First-principles data

- half-Heusler HfCoSb: DFT-PBE calculated min. direct gap 1.85 eV
- Sn2Ta2O7 [Fd-3m, no. 227], structure relaxed at the r²SCAN level: G₀W₀@r2SCAN, plus r2SCAN's shift by spin-orbit coupling calculated min. direct gap 2.61 eV
- LaCuOSe (lanthanum copper oxyselenide) [P4/nmm, no. 129], structure relaxed at the r²SCAN level: DD-RSH-CAM with spin-orbit coupling calculated min. direct gap 3.19 eV [expt.: band gap 2.8 eV (direct)]
- cyanospinel potassium tetracyanocadmate: DFT (r2SCAN) calculated min. direct gap 6.57 eV
- La2MgTiO6 (lanthanum magnesium titanate) [P2_1/c, no. 14]: hybrid DFT (HSE06) calculated min. direct gap 5.00 eV
- Cs2MgGe3Se8 [P2_12_12_1, no. 19], based on the r²SCAN-rVV10 crystal structure: PBE0 calculated min. direct gap 3.17 eV [expt.: band gap 2.04 eV (orthorhombic)]
- beta-triniobium octabromide: r2SCAN0 calculated min. direct gap 2.21 eV [expt.: optical gap 0.37 eV (layer-dimerized low-temperature phase, single crystal, FTIR transmission spectroscopy)]
- wurtzite copper(I) hydride: hybrid DFT (HSE06) calculated min. direct gap 2.47 eV
- fluorite-type strontium chloride: r2SCAN+rVV10 calculated min. direct gap 5.88 eV [expt.: band gap 7.5 eV]
- La3CuO2S3 [Pnma]: BLYP calculated min. direct gap 1.14 eV
- Ag6Mo10O33 [P-1, no. 2]: PBE0 (remark: it relaxed far from the starting structure) calculated min. direct gap 4.34 eV
- orthorhombic strontium hafnate [Pnma, no. 62], structure relaxed at the r²SCAN level: HISS calculated min. direct gap 6.73 eV [expt.: SrHfO3 (Pnma): band gap 6.1 eV (film, spectroscopic ellipsometry)]
- Ca5(BO3)3F [Cm], on the r2SCAN structure: G₀W₀@r2SCAN calculated min. direct gap 7.32 eV
- Na3WO4Cl [P4/nmm, no. 129]: BEEF-vdW calculated min. direct gap 4.76 eV
- black orthorhombic cesium lead triiodide, based on the r²SCAN-rVV10 crystal structure: G₀W₀@r2SCAN, plus r2SCAN's shift by spin-orbit coupling calculated min. direct gap 1.97 eV
- cesium bismuth bromide perovskite, based on the r²SCAN-rVV10 crystal structure: an optimally tuned hybrid with spin-orbit coupling calculated min. direct gap 3.32 eV [expt.: band gap 2.5 eV]
- zirconium nickel tin half-Heusler, structure relaxed at the r²SCAN level: r2SCANh calculated min. direct gap 1.52 eV [expt.: smallest direct gap 1.0 eV (half-Heusler, single crystal, optical reflectivity with Kramers-Kronig analysis)]
- spinel zinc cobaltite, cell and ions relaxed in r2SCAN+U: an optimally tuned hybrid with spin-orbit coupling calculated min. direct gap 2.41 eV [expt.: ZnCo2O4 (Fd-3m): band gap 1.3 eV (film, x-ray photoemission and absorption with optical spectroscopy)]
- LiBaB9O15 [R-3c], on the r2SCAN structure: G₀W₀@r2SCAN calculated min. direct gap 8.99 eV
- kesterite CZGS, structure relaxed at the r²SCAN level: HSE06 with spin-orbit coupling calculated min. direct gap 1.90 eV [expt.: band gap 1.85 eV (kesterite, direct)]
- AgNbO3 [Pbcm], on the r2SCAN structure: PBE0 calculated min. direct gap 3.95 eV [expt.: band gap 2.8 eV (polycrystal, UV-vis absorption)]
- Li2CdGeS4 [Pmn21], on the r2SCAN structure: QSGW calculated min. direct gap 4.70 eV [expt.: band gap 3.1 eV (powder, diffuse reflectance)]
- chernovite-(Y) (yttrium arsenate), structure relaxed at the r²SCAN level: r2SCAN0 calculated min. direct gap 7.29 eV
- Na2Ga2GeS6 [Fdd2], on the r2SCAN structure: G₀W₀@PBE calculated min. direct gap 4.23 eV [expt.: band gap 3.1 eV (orthorhombic)]
- alpha-AgGaO2 [R-3m]: hybrid DFT (HSE06) calculated min. direct gap 3.45 eV [expt.: AgGaO2 (β, cristobalite structure, Pna21): band gap 2.18 eV]
- LiEuPSe4 [Ama2, no. 40], based on the r²SCAN-rVV10 crystal structure: r2SCAN0 calculated min. direct gap 2.36 eV [expt.: band gap 2.0 eV]
- Cs2Ba3(P2O7)2 [P2_12_12_1, no. 19], structure relaxed at the r²SCAN level: B3LYP calculated min. direct gap 6.90 eV
- orthorhombic palladium diselenide: HSE06+D3 calculated min. direct gap 1.18 eV
- Li(H2SeO3)(HSeO3) (lithium trihydrogen selenite) [Pc, no. 7]: HSE06+D3 calculated min. direct gap 6.08 eV [expt.: optical gap 4.9 eV (single crystal, 298 K, approximate value, optical absorption edge)]
- Cs4Ge(P2Se6)2 [Pca2_1, no. 29]: r2SCAN-L calculated min. direct gap 1.48 eV
- α-indium(I) chloride, based on the r²SCAN-rVV10 crystal structure: PBE0 calculated min. direct gap 3.25 eV
- chalcocyanite (copper(II) sulfate): HSE06+D3 calculated min. direct gap 3.94 eV